First-principles data

Q: What does LDA give for As1 Ca3 Cl3 (space group No. 221)?
A: The calculated maximum bandgap in the neighbourhood of the Fermi energy is 1.589 eV and the calculated gap between the highest occupied and lowest unoccupied levels is 1.589 eV.

Q: What does HSE06@PBE give for the As(Sb)⁰ defect (next to 4 Ga) in Al1 As1 Ga2 Sb2 (space group No. 44) (30 atoms/cell)?
A: The calculated maximum bandgap in the neighbourhood of the Fermi energy is 0.957 eV and the calculated gap between the highest occupied and lowest unoccupied levels is 0.957 eV.

Task: estimate the r²SCAN result for Mn substituting for Mg (next to 2 Se and 2 Te) in Mg3SeTe2 (space group I-4m2) (16.7% Mn).
Answer: calculated maximum bandgap in the neighbourhood of the Fermi energy 2.385 eV and calculated gap between the highest occupied and lowest unoccupied levels 2.385 eV

Q: What does r²SCAN0 give for P substituting for O in rutile GeO2 (space group P42/mnm) (1 in 16) (remark: doubtful)?
A: The calculated maximum bandgap in the neighbourhood of the Fermi energy is 2.360 eV.
In the lab, undoped GeO2 (rutile, P42/mnm) shows a band gap of 4.68 eV (10 K, optical absorption).

Q: What does r²SCAN give for Pb2 Se1 Te1 (space group No. 6)?
A: The calculated maximum bandgap in the neighbourhood of the Fermi energy is 0.785 eV and the calculated gap between the highest occupied and lowest unoccupied levels is 0.785 eV.
Experimentally, PbSe0.5Te0.5 (alloy, Fm-3m) has a band gap of 0.3 eV (300 K, optical gap).

Q: What does GGA-PBE give for the V(Ga)⁰ defect (site 1 of 2) in InGaAlP₃ (indium gallium aluminum phosphide) (space group No. 156) (36 atoms/cell) (remark: doubtful: the moment doesn't fit the electron count, so bands are partly filled on this k-mesh)?
A: The calculated maximum bandgap in the neighbourhood of the Fermi energy is 0.689 eV and the calculated gap between the highest occupied and lowest unoccupied levels is 0.000 eV.

Task: estimate the PBE0@PBE result for the V(O)⁰ defect (next to 1 Nb and 1 Sb) in Nb1 O5 Sb1 (space group No. 9) (28 atoms/cell).
Answer: calculated maximum bandgap in the neighbourhood of the Fermi energy 3.556 eV and calculated gap between the highest occupied and lowest unoccupied levels 3.556 eV

Q: What does r²SCAN+rVV10 give for a neutral I vacancy in PI3 (space group R-3) (32-atom cell)?
A: The calculated maximum bandgap in the neighbourhood of the Fermi energy is 1.137 eV and the calculated gap between the highest occupied and lowest unoccupied levels is 1.137 eV.

Q: What does LDA give for the Sb(S) defect (site 2 of 3) in Mo2 S3 Se1 (space group No. 156) (with 8.33% antimony)?
A: The calculated maximum bandgap in the neighbourhood of the Fermi energy is 0.337 eV and the calculated gap between the highest occupied and lowest unoccupied levels is 0.000 eV.
When Mo2 S3 Se1 (alloy, P63/mmc) is measured, the optical gap is 1.79 eV (1 layer, photoluminescence).

Q: What does HSE03 give for In3Al2P5 (space group Imm2)?
A: The calculated maximum bandgap in the neighbourhood of the Fermi energy is 2.098 eV and the calculated gap between the highest occupied and lowest unoccupied levels is 2.098 eV.
As measured, In3Al2P5 (alloy, P63mc) has a band gap of 2.23 eV (nanostructure, 300 K, photoluminescence).

Q: What does GGA-PBE give for BaTe2 (space group I4/mcm)?
A: The calculated maximum bandgap in the neighbourhood of the Fermi energy is 0.456 eV and the calculated gap between the highest occupied and lowest unoccupied levels is 0.456 eV.

Task: estimate the TPSS result for Mg2 S1 Te1 (space group No. 156).
Answer: calculated maximum bandgap in the neighbourhood of the Fermi energy 1.796 eV and calculated gap between the highest occupied and lowest unoccupied levels 1.796 eV

Q: What does r²SCAN+rVV10 give for the Bi(Pb) defect in Pb₂HfTiO₆ (lead hafnium titanium oxide) (space group No. 107) (with 12.5% bismuth) (remark: doubtful: the moment doesn't fit the electron count, so bands are partly filled on this k-mesh)?
A: The calculated maximum bandgap in the neighbourhood of the Fermi energy is 2.545 eV and the calculated gap between the highest occupied and lowest unoccupied levels is 0.000 eV.

Task: estimate the GFN1-xTB (tight binding) result for the Nb(Mo) defect in Mo1 S1 Se3 W1 (space group No. 156) (1 out of 4).
Answer: calculated maximum bandgap in the neighbourhood of the Fermi energy 0.871 eV and calculated gap between the highest occupied and lowest unoccupied levels 0.000 eV

Task: estimate the r²SCAN+rVV10 result for SrHBr (space group P4/nmm).
Answer: calculated maximum bandgap in the neighbourhood of the Fermi energy 4.151 eV and calculated gap between the highest occupied and lowest unoccupied levels 4.151 eV

Task: estimate the GGA-PBE result for KAuCl4 (space group P21/c).
Answer: calculated maximum bandgap in the neighbourhood of the Fermi energy 2.500 eV and calculated gap between the highest occupied and lowest unoccupied levels 1.484 eV

Q: What does LDA give for SiGe (space group Pmma) (under -1.2% of biaxial strain in the (100) plane ({110} on the underlying cubic axes))?
A: The calculated maximum bandgap in the neighbourhood of the Fermi energy is 0.286 eV and the calculated gap between the highest occupied and lowest unoccupied levels is 0.286 eV.
Experiment gives Si0.5Ge0.5 (alloy, amorphous) an optical gap of 1.43 eV (film, hydrogenated a-Si,Ge:H, about 50 at.% Ge, magnetron sputtered, Tauc plot).

Q: What does PBE+D3(BJ) give for cubic perovskite CsCdF3 (space group Pm-3m)?
A: The calculated maximum bandgap in the neighbourhood of the Fermi energy is 3.227 eV and the calculated gap between the highest occupied and lowest unoccupied levels is 3.227 eV.

Q: What does PBE0@PBE give for the In(Al)⁰ defect in InGaAl₂N₄ (indium gallium aluminum nitride) (space group No. 111) (32 atoms/cell)?
A: The calculated maximum bandgap in the neighbourhood of the Fermi energy is 3.531 eV and the calculated gap between the highest occupied and lowest unoccupied levels is 3.531 eV.

Q: What does GFN1-xTB (tight binding) give for the Nb(W) defect in 2H-tungsten diselenide (space group No. 194) (1 out of 8)?
A: The calculated maximum bandgap in the neighbourhood of the Fermi energy is 1.029 eV and the calculated gap between the highest occupied and lowest unoccupied levels is 0.000 eV.
In experiments on undoped WSe2 (layer-type, P63/mmc), the band gap is 1.2 eV.

Task: estimate the PBE+D3(BJ) result for Se7 Te1 W4 (space group No. 8).
Answer: calculated maximum bandgap in the neighbourhood of the Fermi energy 0.826 eV and calculated gap between the highest occupied and lowest unoccupied levels 0.826 eV

Task: estimate the LDA result for LiAlCo4Se8 (space group F-43m).
Answer: calculated maximum bandgap in the neighbourhood of the Fermi energy 0.218 eV and calculated gap between the highest occupied and lowest unoccupied levels 0.218 eV

Task: estimate the PBE+D3(BJ) result for the Al(Te) defect (3-fold site) in Br2 O11 Te6 (space group No. 63) (1 out of 12) (remark: doubtful: the moment doesn't fit the electron count, so bands are partly filled on this k-mesh).
Answer: calculated maximum bandgap in the neighbourhood of the Fermi energy 2.606 eV and calculated gap between the highest occupied and lowest unoccupied levels 0.000 eV

Task: estimate the HSE03 result for the V(O)⁰ defect (6-fold site) in KBa₃Ru₂O₉ (potassium barium ruthenium oxide) (space group No. 194) (30 atoms/cell).
Answer: calculated maximum bandgap in the neighbourhood of the Fermi energy 0.858 eV, calculated gap between the highest occupied and lowest unoccupied levels 0.000 eV, net magnetic moment of the simulation cell (spin only) 10 μ_B and maximum local spin moment 1.321 μ_B